Computed values

| Crystal | Symmetry | System | Method | Work function Φ [eV] | experiment |
|---|---|---|---|---|---|
| CuAl5 | - | (001) film, about 13 Å thick ({111} on the underlying cubic axes) | DFT (r2SCAN) | 4.2 | - |
| Ta3Ge2Si4(001) slab | C222 | 13.3 Å thick film | DFT (PBE) | 4.3 | - |
| ThCr2Si2-type BaRh2As2(101) slab | I4/mmm | 11.5 Å thick film | DFT-LDA | 4.1 | - |
| CdSe(001) slab | Fm-3m | 11.5 Å thick film | PW91 | 5.3 | - |
| PtSn4 | Ccce | (001) surface, 9.6 Å film | DFT-LDA | 4.6 | PtSn4 (orthorhombic PtSn4, Ccce): work function = 4.7 eV (film, (010) face, photoemission secondary electron cut-off) |
| hexagonal Na3Bi(10-10) slab | P63/mmc | 9.4 Å thick film | DFT-LDA | 3.3 | - |
| Au3AgIn(11-20) slab | P3m1 | 6.9 Å thick film | DFT (PBE) | 4.6 | - |
| ZrB2 | - | slab model of the (11-20) surface, approx. thickness 9 Å, Hf instead of the outermost Zr | PW91 | 4.3 | - |
| Ta2NbSi6(001) slab | C222 | 19.7 Å thick film | DFT (PBEsol) | 4.2 | - |
| PbO-type FeTe | - | nanosheet, 2L | rev-vdW-DF2 | 4.5 | FeTe (P4/nmm): work function = 4.43 eV (film, 10 layers, (001) face, UPS) |
| L12 Ni3Pd(111) slab | - | 4.2 Å thick film | DFT (PBE) | 5.0 | - |
| ordered W0.4Mo0.6(100) slab | C2/m | 19.4 Å thick film | DFT-LDA | 4.4 | - |